Formula & Symmetry & System & Functional & Remark & Result & measured \\
\hline
orthorhombic ScWB$_{3}$ & No. 63 & - & DFT (r2SCAN) & - & ρ$_{calc}$ 8.74 g/cm3; E$_{compound}$ − E$_{competing}$ phases 39 meV/atom; cohesive energy E$_{c}$ 6.84 eV/atom; D(E$_{F}$) 0.16 per eV per atom & - \\
CsBaHfTaO6 & Cmcm & - & hybrid DFT (HSE06) & - & calculated band-gap energy 3.39 eV & - \\
Sb2(PO4)2(P2O7) & P-3 & - & r2SCAN+rVV10 & - & calculated band-gap energy 2.45 eV & - \\
CoS2 & P42/nmc & - & r2SCAN+rVV10 & - & maximum local magnetic moment 1.42 μ_B; saturation magnetisation μ_0M_s 0.00 T; absolute value of the spin polarization at E$_{F}$ 0.00 %; energy of the lowest non-ferromagnetic order relative to the ferromagnetic state -34 meV per magnetic atom & CoS2 (Pa-3): saturation moment per atom 0.28 μB (bulk, printed per Co atom); CoS2 (pyrite, Pa-3): ordered moment 0.9 μB (for Co, 2 K) \\
monoclinic MnAl$_{2}$O$_{5}$ & No. 15 & - & DFT (r2SCAN) & - & B$_{0}$ 233 GPa & - \\
monoclinic CaRhTe$_{3}$ & No. 14 & - & a learned potential, on a structure that the potential relaxed and DFT didn't & - & equilibrium volume V$_{0}$ from ML force field relaxation only (no DFT relaxation) 27.64 Å3/atom; E$_{f}$ (MLIP energy and geometry, not DFT-relaxed) -0.916 eV/atom; energy relative to competing phases from a machine-learning potential, on a geometry optimized with the potential but not with DFT 129 meV/atom & - \\
(010)-oriented monoclinic MoO$_{2}$ surface & No. 14 & - & DFT (r2SCAN) & on (010), nearest to Mo and O & ΔE‡_diss from H$_{2}$(g) (r²SCAN) 0.46 eV; r2SCAN E$_{act}$ for H$_{2}$_ads dissociation 0.75 eV; r2SCAN saddle-point energy for H$_{2}$ dissociation 0.46 eV; E$_{FS}$(H$_{2}$ dissociation, adjacent fragments, r²SCAN) -0.06 eV & - \\
LiNi16Si24Te8 & P-3m1 & (0001) surface, slab: large & RPBE & relaxed again to a volume 8% larger than its try's & RPBE adsorption energy of H 0.79 eV & - \\
monoclinic BaNi$_{7}$Co$_{2}$O$_{18}$ & No. 12 & - & r2SCAN+U+rVV10 & - & ΔE$_{f}$ -0.98 eV/atom & - \\
RbSc7Ta2B16O2 & R-3m & - & r2SCAN+rVV10 & - & magnetic moment per atom 0.00 μ_B/atom & - \\
rhombohedral BiGaO$_{3}$ & No. 161 & - & hybrid DFT (HSE06) & - & calculated band-gap energy 4.30 eV & - \\
orthorhombic Pd$_{2}$PtSi & No. 62 & - & DFT (r2SCAN) & - & magnetic moment per atom 0.00 μ_B/atom & - \\
orthorhombic Hf$_{3}$Ge$_{2}$As$_{4}$ & No. 62 & - & r2SCAN+rVV10 & - & ρ$_{calc}$ 9.84 g/cm3; E$_{compound}$ − E$_{competing}$ phases 29 meV/atom; cohesive energy E$_{c}$ 5.28 eV/atom; D(E$_{F}$) 0.26 per eV per atom & - \\
Li5Tl4Ag4Zn2In5S20 & I-4 & neutral Ag vacancy & r2SCAN+rVV10 & - & M$_{tot}$(with vacancy) − M$_{tot}$(pristine) 0.00 μ_B & - \\
(001)-oriented orthorhombic ScTi$_{5}$N$_{4}$ surface & No. 47 & - & DFT (r2SCAN) & - & surface energy per unit area 1.86 J m⁻² & - \\
cubic Ag$_{4}$(SO$_{4}$)Te & No. 198 & - & DFT (r2SCAN) & - & B$_{0}$ 44 GPa & - \\
LiAgCuMg4In2AlS10 & C2 & - & derived from HSE06, and from the study of doping limits (r2SCAN, against HSE06's band edges) & - & Fermi energy range ΔE$_{F}$ between the two doping limits 0.96 eV & - \\
monoclinic TiSnO$_{4}$ & No. 13 & - & DFT (r2SCAN) & - & magnetic moment per atom 0.00 μ_B/atom & - \\
CsNdTe2 & R-3m & (10-17) surface & DFT (r2SCAN) & - & surface energy per unit area 0.30 J m⁻² & - \\
HfFeSi2 & Pbam & - & DFT (r2SCAN) & - & magnetic moment per atom 0.00 μ_B/atom & - \\
Ta2NiRh2Ir3 & P-4m2 & (111) surface, no spin & DFT (r2SCAN) & - & surface energy per unit area 3.00 J m⁻² & - \\
orthorhombic K$_{3}$PtO$_{4}$ & No. 58 & - & DFT (r2SCAN) & - & calculated min. direct gap 0.93 eV & - \\
monoclinic LaCu$_{12}$Zn$_{5}$AlGe$_{5}$Se$_{24}$ & No. 5 & - & hybrid DFT (HSE06) & - & ρ$_{calc}$ 5.36 g/cm3; E$_{compound}$ − E$_{competing}$ phases 57 meV/atom & - \\
Ba23YBiTh7S56 & Cm & - & hybrid DFT (HSE06) & - & calculated band gap with SOC 1.91 eV & - \\